Calculations on InGaP2O8 in C2 with DFT (r2SCAN) yield an atomic volume of 14.6 Å^3/atom.
Calculations on SrFe2S4 in I4/m with SevenNet-l3i5 (machine-learned potential) yield an atomic volume of 19.4 Å^3/atom.
With DFT (LDA), we obtain for hexagonal Sb2Te an atomic volume of 30.8 Å^3/atom.
With DFT (LDA), we obtain for ordered Ge0.25Si0.75 in R3m an atomic volume of 20.4 Å^3/atom.
With HISS, we obtain for Ru5Ge in P2/m (uniaxial strain ∥ [010]: +1%) an atomic volume of 13.4 Å^3/atom.
With DFT (PBEsol), we obtain for In2Al2P3Sb in R3m an atomic volume of 24.9 Å^3/atom.
Calculations on cinnabar-type HgO (uniaxial strain ∥ [0001]: +1.6%) with rVV10 yield an atomic volume of 17.1 Å^3/atom. In experiments on unstrained HgO (Imm2), the volume is 16.13 Å³/atom (diffraction).
With DFT (PBEsol), we obtain for wurtzite GaN in P6_3mc (uniaxial strain ∥ [1-100]: +1.2%) an atomic volume of 11.4 Å^3/atom. Experimentally, unstrained GaN (P63mc) has a volume of 11.52 Å³/atom (diffraction).
Calculations on Rb2KNaPt2C4 in Cm with DFT (r2SCAN) yield an atomic volume of 24.1 Å^3/atom.
With HSE12s, we obtain for CuAg2C3N3S3 in Cm (+1.2% (001) biaxial strain) an atomic volume of 22.1 Å^3/atom.
With MS2, we obtain for CaLaCuGa in F-43m an atomic volume of 24.1 Å^3/atom.
Calculations on HfTiPtS6 in P3m1 with rVV10 yield an atomic volume of 20.7 Å^3/atom.